- trigonal In2Ga2P2BiSb (space group P3m1), 2/2 superlattice: PET-MAD-S 1.6 (machine-learned potential) average volume per atom 28 Å3/atom
- ceria (CeO2): PBEsol average volume per atom 13 Å3/atom [observed: volume 13.20 Å³/atom (diffraction)]
- hexagonal MoSSe (space group P63mc): PBE+D3(BJ) average volume per atom 18 Å3/atom
- tetragonal ordered Cd0.5Zn0.5O (space group P-4m2): PBEsol average volume per atom 14 Å3/atom
- YTaSiGe (space group Pmc21), 1 + 1 superlattice: PBEsol average volume per atom 18 Å3/atom
- rhombohedral PbSnSTe (space group R3m): PET-OMat-S (machine-learned potential) average volume per atom 30 Å3/atom
- orthorhombic CsKNa2Au4 (space group Pmmm), 1/1 superlattice: LDA average volume per atom 24 Å3/atom
- orthorhombic NbVO4 (space group Pmn21), 2/2 superlattice: PBEsol average volume per atom 11 Å3/atom
- WAs (space group P63mc): PBE average volume per atom 18 Å3/atom
- monoclinic Zr2TaTiSi4 (space group Pm), 2/2 superlattice: PET-MAD-S 1.6 (machine-learned potential) average volume per atom 16 Å3/atom
- monoclinic ordered GaAs0.5P0.5 (space group P21/m), 2/2 superlattice: PET-OMAD-S (machine-learned potential) average volume per atom 22 Å3/atom
- hexagonal Ti4Al2CN (space group P-6m2), 2/2 superlattice: MACE-MPA-0 (machine-learned potential) average volume per atom 14 Å3/atom
- monoclinic Zr4CN3 (space group C2/m): PBEsol average volume per atom 12 Å3/atom
- tetragonal MnFeNi (space group I4mm): PET-OMat-S (machine-learned potential) (remark: not the ground state) average volume per atom 11 Å3/atom
- La2Br3Cl3 (space group P-3), 2 + 2 superlattice: MACE-MPA-0 (machine-learned potential) average volume per atom 30 Å3/atom
- hexagonal TiSiC2 (space group P63mc): MACE-MPA-0+D3(BJ) (machine-learned potential) average volume per atom 12 Å3/atom